Computed values

Within PET-OMAD-S (machine-learned potential), Sc3AlN4 (space group Pmmn) is found to have an atomic volume of 10.5 Å^3/atom.
Ca₄Sn₂S₃O₅ (space group Pm) was studied in MACE-MPA-0 (machine-learned potential), where its atomic volume equals 17.7 Å^3/atom.
Within r2SCAN, Sc₆O₄N (space group C2) is found to have an atomic volume of 12.2 Å^3/atom.
BaPbZr₂O₆ (space group Fm3̄m) was studied in SevenNet-l3i5 (machine-learned potential), where its atomic volume equals 15.2 Å^3/atom.
Within PET-MAD-S 1.6 (machine-learned potential), ScWN₃ (space group P2₁/m) is found to have an atomic volume of 14.0 Å^3/atom.
Within MACE-MPA-0 (machine-learned potential), Ba₂CaPbSe₄ (space group P2/m) is found to have an atomic volume of 32.7 Å^3/atom.
Within PBEsol, In₂SnGeO₇ (space group Cm) is found to have an atomic volume of 13.8 Å^3/atom.
FeCo₄Pd₄Pt (space group Pmm2) was studied in PBEsol, where its atomic volume equals 12.8 Å^3/atom.
K₂LaO₆At (space group Fm3̄m) was studied in PET-MAD-S 1.6 (machine-learned potential), where its atomic volume equals 16.5 Å^3/atom.
NbCu₂ (space group I4/mmm) was studied in PET-OMAD-S (machine-learned potential), where its atomic volume equals 13.5 Å^3/atom.
ZrNiAl (space group P6̄2m) was studied in PBEsol, where its atomic volume equals 15.6 Å^3/atom.
Within HSE06, BaCrO₄ (space group I4₁/a) is found to have an atomic volume of 15.7 Å^3/atom. In experiments on BaCrO4 (Pnma), the volume is 15.38 Å³/atom (diffraction).
Within r2SCAN, Mg₄N₂HF (space group Imma) is found to have an atomic volume of 11.0 Å^3/atom.
Within optB88-vdW, Ti₂B (space group C2/m) is found to have an atomic volume of 13.0 Å^3/atom.
Within PBEsol, SnSi₄CGe₄ (space group P1) is found to have an atomic volume of 19.6 Å^3/atom.
CoPdAu₂Sn₄ (space group C2/m) was studied in PBEsol, where its atomic volume equals 19.9 Å^3/atom.
cubic perovskite BaSnO₃ was studied in AM05, where its atomic volume equals 14.4 Å^3/atom. As measured, it has a volume of 13.87 Å³/atom (diffraction).
Within r2SCAN, A15 W₃Si is found to have an atomic volume of 14.8 Å^3/atom.
CsSnBr3 (space group P4/mbm) was studied in MACE-MPA-0 (machine-learned potential), where its atomic volume equals 40.5 Å^3/atom.
Within rVV10, Co₂CrS₄ (space group P4̄2m) is found to have an atomic volume of 19.0 Å^3/atom.
Cd₂SPo (space group I4̄2d) was studied in r2SCAN, where its atomic volume equals 31.2 Å^3/atom.
HfTaNb₂S₈ (space group C2/m) was studied in rVV10, where its atomic volume equals 20.5 Å^3/atom.
CuBiSF₂ (space group Cmcm) was studied in SevenNet-0 (machine-learned potential), where its atomic volume equals 19.0 Å^3/atom.
Within r2SCAN+rVV10, CsRb₂CrF₆ (space group Fm3̄m) is found to have an atomic volume of 19.7 Å^3/atom.
Within r2SCAN, Hf₂Zr₃Rh₃ (space group Immm) is found to have an atomic volume of 18.6 Å^3/atom.
Within N12, Ta2Co5NiAl4 (space group I4/mmm) is found to have an atomic volume of 12.1 Å^3/atom.
Within r2SCAN, Zr₂V₃Pt (space group P6₃/mmc) is found to have an atomic volume of 16.6 Å^3/atom.
Within PBEsol, ZrCoGe (space group P4/nmm) is found to have an atomic volume of 15.3 Å^3/atom.
Within SevenNet-0 (machine-learned potential), YAlNb₂O₈ (space group C2) is found to have an atomic volume of 11.3 Å^3/atom.
Zr₃SnO₈ (space group P4̄3m) was studied in MACE-MPA-0 (machine-learned potential), where its atomic volume equals 11.7 Å^3/atom.
PbSn₃Te₃Se (space group Amm2) was studied in PBEsol, where its atomic volume equals 30.4 Å^3/atom.
Zr₂CoNi (space group P2₁/m) was studied in PET-OMat-S (machine-learned potential), where its atomic volume equals 16.5 Å^3/atom.